DFT results

| compound | space group | case | method | remark | result | experimental value |
|---|---|---|---|---|---|---|
| PtCu | P4/mmm | - | DFT (PBEsol) | - | average volume per atom 13.3 Å³/atom | - |
| NiO | - | freestanding sheet | r2SCAN meta-GGA | - | magnetization M 0.69 μB/atom | - |
| Fe2PtNi2 | Cm | -1.5% biaxial strain parallel to (001) | DFT (PBEsol) | - | d_max from Ni to its first coordination shell 2.668 angstrom; strain along the (001) plane normal 1.720 % | - |
| orthorhombic SrCuO2 | - | - | DFT (PBEsol) | - | average volume per atom 14.0 Å³/atom | - |
| Ta2NbWRu4 | P4mm | at 4 GPa | r2SCAN meta-GGA | - | a 2.979 angstrom; length of lattice vector c 13.89 angstrom; ρ 14.04 g/cm³; mean NN distance 2.688 angstrom; shortest bond length from W to its first coordination sphere 2.632 angstrom; d_max from W to its first coordination shell 2.979 angstrom | - |
| 8H-ZnS | P63mc | -0.5% biaxial strain parallel to (10-10) | DFT (PBEsol) | - | calculated direct gap E_g,dir 2.116 eV | unstrained ZnS (8H, P63mc): band gap = 3.83 eV |
| Cu2In2SeS3 | C2 | - | r2SCAN+D3(BJ)-ATM | - | formation energy from the elements -0.65 eV atom⁻¹ | - |
| GeSi4 | R3m | -1% uniaxial strain along [0001] | DFT (PBE) | - | E_strain 1.136 meV/atom; uniaxial stress (tension positive) -1.700 GPa | - |
| Co2PtSi6 | P-3m1 | - | MACE-MPA-0 (machine-learned potential) | without LO-TO splitting | highest phonon wavenumber at q = 0 (without LO–TO splitting) 382 cm-1 | - |
| BiMn2SbO6 | R3 | (0001)-plane biaxial strain: +2.25%, cell clamped out of plane | DFT (PBEsol) | - | maximum local spin moment 3.666 μB; direction-averaged in-plane stress σ_ip (positive for tension) 6.412 GPa | - |
| HfNbTi2O8 | Cmm2 | - | DFT (PBEsol) | - | d_max from Hf to its first coordination shell 2.075 angstrom | - |
| CaCN2 | R-3m | - | GW (G0W0@PBE) | - | calculated direct gap E_g,dir 6.086 eV | - |
| MgCdCo2O4 | P3m1 | - | DFT (PBE) | not the ground state | DOS within ~0.4 eV of E_F 0.412 states/eV per atom; spin polarization P close to the Fermi level -78.86 %; maximum local spin moment 2.570 μB | - |
| NiPd | P-6m2 | - | PET-OMat-S (machine-learned potential) | - | single-crystal elastic constant C44 44.86 GPa; Hill-averaged Poisson ratio 0.360; polycrystalline longitudinal elastic wave velocity v_l 4.953 km/s; S-wave velocity of the polycrystalline material 2.317 km/s; θ_D from elastic constants 327.6 K | - |
| TaS | P63/mmc | - | SCAN | - | average volume per atom 15.1 Å³/atom | - |
| M'-YTaO4 | - | - | DFT (PBEsol) | - | formation energy from the elements -3.34 eV atom⁻¹ | formation enthalpy = -2067 kJ/mol (M' monoclinic, powder, 298 K, oxide melt solution calorimetry with literature oxide enthalpies) |
| hcp Cu | - | - | SevenNet-l3i5 (machine-learned potential) | - | average volume per atom 11.8 Å³/atom | Cu (Fm-3m): volume = 11.79 Å³/atom (293 K, diffraction) |
| Cr3TaCN3 | P3m1 | uniaxial [0001] strain of +0.8% | DFT (PBEsol) | - | DOS within ~0.2 eV of E_F 0.413 states/eV per atom; E_strain 1.230 meV/atom; uniaxial stress (tension positive) 5.704 GPa | - |
| HfTaNb2N4 | C2/m | -1% uniaxial strain along [100] | DFT (PBE) | - | d_max from N to its first coordination shell 2.382 angstrom; average lateral strain 0.352 % | - |
| Ga5P4As | R3m | uniaxial [1-100] strain of +1.6% | r2SCAN meta-GGA | - | hole conductivity effective mass (directional harmonic mean) 0.222 m_e | - |
| GeSSe | P63mc | - | PET-OMat-S+D3(BJ) (machine-learned potential) | - | formation energy from the elements -0.24 eV atom⁻¹ | - |
| LiSrNb2O6 | Cmmm | - | MACE-MPA-0 (machine-learned potential) | - | Hill shear modulus 80.62 GPa; aggregate Young's modulus Y (VRH) 205.9 GPa; Hill-averaged Poisson ratio 0.277; polycrystalline longitudinal elastic wave velocity v_l 7.322 km/s; S-wave velocity of the polycrystalline material 4.067 km/s; θ_D from elastic constants 576.1 K | - |
| HfO2 | - | freestanding sheet | LAK | - | hole conductivity effective mass (directional harmonic mean) 1.608 m_e | - |
| MgSnN2 | R3m | - | PET-OMAD-S (machine-learned potential) | - | average volume per atom 14.1 Å³/atom | - |
| NiCu2Al | F-43m | at 1.5 GPa | WC | without LO-TO splitting | highest phonon wavenumber at q = 0 (without LO–TO splitting) 333 cm-1 | - |
| BaCaZr2O6 | P4/mmm | - | DFT (PBEsol) | - | average volume per atom 14.2 Å³/atom | - |
| HfW3Mo2N6 | P-3m1 | - | SevenNet-0 (machine-learned potential) | - | average volume per atom 10.5 Å³/atom | - |
| HfCoGa | P-62m | -4.5% biaxial strain parallel to (10-10) | DFT (PBEsol) | - | calculated VBM–CBM gap 0.00 eV | - |
| LaZn3Si2 | P6/mmm | input structure in space group P6/mmm | DFT (PBEsol) | - | average volume per atom 17.6 Å³/atom | - |
| Hf2ZrTi3N6 | Cm | -1% biaxial strain parallel to (001) | DFT (PBEsol) | - | DOS within ~0.4 eV of E_F 0.360 states/eV per atom; E_strain 3.771 meV/atom; direction-averaged in-plane stress σ_ip (positive for tension) -5.506 GPa | - |
| GaAl4P4As | R3m | at 6 GPa | r2SCAN meta-GGA | - | average volume per atom 19.7 Å³/atom | - |
| HfTi2N3 | C2/c | - | PET-OMat-S (machine-learned potential) | - | average volume per atom 10.4 Å³/atom | - |